DFT results

Within PBE+D3, KSb (P21/c) is found to have a volume of 36.8 Å³ per atom. In the lab, it shows a volume of 37.95 Å³/atom (diffraction).
Within MS2, cubic CoSe2 is found to have a spin moment of Co of 1.03 μB.
inverse Heusler CoFe2Ga was studied in r2SCAN+D3, where its lattice constant a equals 5.700 Å.
NaNO2 (Imm2) was studied in revPBE+D3 (remark: without LO-TO splitting), where its top optical phonon equals 1313 cm⁻¹. In experiments on it, the highest zone-centre phonon is 1327 cm⁻¹ (powder, Raman).
ferroelectric P2S6Sn2 (structure relaxed at the r²SCAN level) was studied in HSE06 with spin-orbit coupling, where its theoretical band gap equals 2.77 eV.
Within PBEsol, MoO5V (P4/n) is found to have a spin moment of V of 0.43 μB. When MoO5V (P4/n) is measured, the ordered moment is 0.41 μB (for V, 2 K, neutron powder diffraction).
Within HSE06+D3, CsCl-type LuPd (Pm-3m) is found to have a lattice constant a of 3.378 Å. In the lab, LuPd (Pm-3m) shows a = 3.415 Å (diffraction).
cubic F2Sr (Fm-3m) was studied in HSE06, where its TO phonon at Γ equals 206 cm⁻¹. Experiment gives F2Sr (Fm-3m) a zone-centre TO phonon of 217 cm⁻¹ (fluorite, F1u mode, infrared).
Within AM05, CsCl-type AuCs is found to have an energy of formation of -0.15 eV per atom.
Within PBE+U, orthorhombic FeLuO3 is found to have a lattice constant a of 5.597 Å, a lattice constant b of 7.692 Å and a lattice constant c of 5.252 Å. Experimentally, FeLuO3 (Pnma) has a = 5.215, b = 5.554, c = 7.564 Å (orthorhombic perovskite, Pbnm setting, powder XRD, on the paper's own axes).
Within PBEsol, harmonic, on the crystal relaxed again in that, zinc-blende GaSb (F-43m) (remark: without LO-TO splitting) is found to have a top optical phonon of 220 cm⁻¹. As measured, it has a highest zone-centre phonon of 226 cm⁻¹ (by Raman scattering, on a bulk sample).
Within rev-vdW-DF2, CaN2Si (Pbca) is found to have an energy of formation of -1.38 eV per atom.